compound  space group  case  method  cell volume per atom [A^3/atom]  observed
AgCuTi4Zr6  I4/mmm  -  SOGGA  18.9  -
Te2Zr  R-3m  -  rVV10  32.4  -
Al5GaP5Sb  P3m1  -  PBEsol  21.7  -
Cd4ZnSe5  I-4m2  -  LDA  26.1  -
CdNi4Sc  F-43m  -  HSE03  13.3  -
AlGaNP  P3m1  at 3 GPa  PET-OMat-S (machine-learned potential)  15.5  -
MgPbV  P4/nmm  at 4 GPa  r²SCAN  19.2  -
NNbO  I41md  -  MS0  13.2  NNbO (P21/c): volume 10.65 Å³/atom (diffraction)
Mo3SiGe5  C2  -  r²SCAN  14.7  -
IrLiSnTi  F-43m  -  PET-OMAD-S (machine-learned potential)  15.2  -
GaInSSe2  Cc  -1.5% biaxial strain in the (010) plane  r2SCAN+D3(BJ)  25.2  -
Al4P4SZn  R3m  -  PBEsol  20.2  -
C2InPdTi4  P-6m2  -  PBEsol  13.7  -
Te2O2SeS  Pm  -  LDA  17.6  -
Al5C3N  P63mc  -0.5% uniaxial strain along [11-20]  LDA  11.1  unstrained Al5C3N (P63mc): volume 11.22 Å³/atom (diffraction)
ZnCd2S3  P-3m1  -  r²SCAN  18.9  -